{"compound": "CaZnF4", "space_group": "Cmmm", "system": "(010) surface, 10.6 Å film", "method": "vdW-DF-cx", "electron affinity [eV]": 3.02}
{"compound": "Hf3S5Se", "space_group": "P3m1", "method": "r²SCAN", "calculated widest gap near the Fermi level [eV]": 0.920, "calculated gap between filled and empty levels [eV]": 0.920, "experimental value": "Hf3S5Se (alloy, P-3m1): band gap = 1.73 eV (300 K, optical absorption edge)"}
{"compound": "AlInO₆Sc₂", "space_group": "R3, #146", "method": "PBE", "density [g/cm³]": 4.764, "mean distance to the nearest neighbour [Å]": 1.998, "lattice constant a [Å]": 5.286, "lattice constant c [Å]": 14.16, "mean distance from In to its 6 nearest neighbours [Å]": 2.222, "mean distance from Al to its 6 nearest neighbours [Å]": 1.965}
{"compound": "A-gadolinium oxide(0001)", "system": "5.8 Å film", "method": "PET-OMat-S+D3(BJ) (machine-learned potential)", "surface energy [J/m²]": 1.04}
{"compound": "hafnium tetrachloride (HfCl₄)", "space_group": "P1̄, #2", "system": "S incorporated on the Cl sublattice (2-fold site), 1 in 24", "method": "LDA", "remark": "doubtful: it includes the strain energy of another functional's geometry", "substitution energy [eV]": 2.74}
{"compound": "Be₃SSe₃Zn", "space_group": "R3m, #160", "method": "PBE", "bulk modulus [GPa]": 74}
{"compound": "MoN₂Nb", "space_group": "P3̄m1, #164", "system": "In incorporated on the Mo sublattice, 1 in 8", "method": "PBEsol", "density of states within about 0.4 eV of the Fermi level [states/eV per atom]": 0.381}
{"compound": "CHf₂N₃Zr₂", "space_group": "R3m, #160", "system": "Bi incorporated on the Zr sublattice (next to 3 C and 3 N), 1 in 8", "method": "PBEsol", "substitution energy [eV]": 7.07}
{"compound": "fluorite cadmium fluoride(111)", "system": "12.5 Å film", "method": "PET-OMAD-S (machine-learned potential)", "surface energy [J/m²]": 0.40}
{"compound": "ordered Hf₀.₈Zr₀.₂C(110)", "space_group": "C2/m, #12", "system": "6.2 Å film", "method": "r²SCAN", "remark": "doubtful: it includes the strain energy of another functional's geometry", "surface energy [J/m²]": 3.76}
{"compound": "AuNiSn₂(112̄0)", "space_group": "P3̄m1, #164", "system": "12.5 Å film", "method": "r²SCAN", "density of states within about 0.2 eV of the Fermi level [states/eV per atom]": 0.568}
{"compound": "HfZrCN", "space_group": "R3m", "system": "neutral Hf vacancy, 28-atom cell", "method": "optB88-vdW", "density of states within about 0.4 eV of the Fermi level [states/eV per atom]": 0.170}